Calculated properties

[PBE] LaBiAl2O6 [P42/mcm]: energy difference ΔE with respect to the I-42m ordered configuration = 2.524 meV per atom, harmonic average of the effective mass of holes over crystal directions = 1.163 m0
[MACE-MPA-0 (machine-learned potential)] ZrGe2O6 [C222]: atomic volume = 19.9 Å3/atom
[PBE] AlB2-type yttrium diboride: elastic stiffness coefficient c13 = 79.25 GPa, elastic stiffness coefficient c33 = 339.3 GPa, elastic stiffness coefficient c44 = 163.1 GPa, Hill-averaged Poisson ratio = 0.145, polycrystalline longitudinal sound velocity = 8.547 km s⁻¹, polycrystalline transverse sound velocity = 5.507 km s⁻¹
[HSE06] ordered W0.75Mo0.25SeTe0.75S0.25 [Pm]: theoretical Eg = 1.12 eV
[PBEsol] LiC [P6_3/mmc] (remark: doubtful): atomic volume = 11.0 Å3/atom; vs measured: LiC (Immm): volume = 11.99 Å³/atom (diffraction)
[PBE] Sb2STe2, two-dimensional structure: electron effective mass m* = 0.12 m0
[PBE] KCaCO3F [P-6m2], -2% equibiaxial strain in (0001): E_strained − E_unstrained = 5.072 meV per atom, average in-plane stress (σxx + σyy)/2 (tensile > 0) = -2.520 GPa
[PBE] rock-salt GeS [Fm-3m] (remark: doubtful: it includes the strain energy of another functional's geometry): E − E(Pnma) = 25.28 meV per atom
[HSE06] titanium dioxide-II [Pbcn]: theoretical Eg = 4.19 eV; vs measured: TiO2 (Pbcn): optical gap = 3.18 eV (nanostructure, roughly, taken as an indirect gap, at an unstated temperature, by EELS and diffuse reflectance, on a nanocrystalline powder)
[PBE+U] Sb2Fe2Ga2O9 [Pbam]: lattice constant a = 8.221 Å, b lattice parameter = 8.329 Å, cell parameter along the c axis = 6.002 Å
[PET-OMat-S (machine-learned potential)] LaPt5 [P6/mmm]: atomic volume = 19.0 Å3/atom; vs measured: volume = 18.42 Å³/atom (diffraction)
[MACE-MPA-0 (machine-learned potential)] Zr3C2 [P6_3/mmc]: lowest zone-centre optic mode frequency (negative when imaginary) = -36.06 1/cm
[PBEsol+D3] ZnSiO3 [Imm2], -1% biaxial strain in the (010) plane: harmonic average of the effective mass of holes over crystal directions = 0.984 m0
[PBE] ordered Mg0.5Zn0.5O [R3m]: lattice constant a = 3.270 Å, cell parameter along the c axis = 15.91 Å, density ρ = 4.114 g/cm³, average nearest-neighbour interatomic distance = 1.991 Å
[PBE] Nb3MoN4 [Pm-3m]: atomic volume = 10.6 Å3/atom
[PET-OMat-S (machine-learned potential)] Mn6SnGeC2 [P4/mmm]: lowest zone-centre optic mode frequency (negative when imaginary) = 97.87 1/cm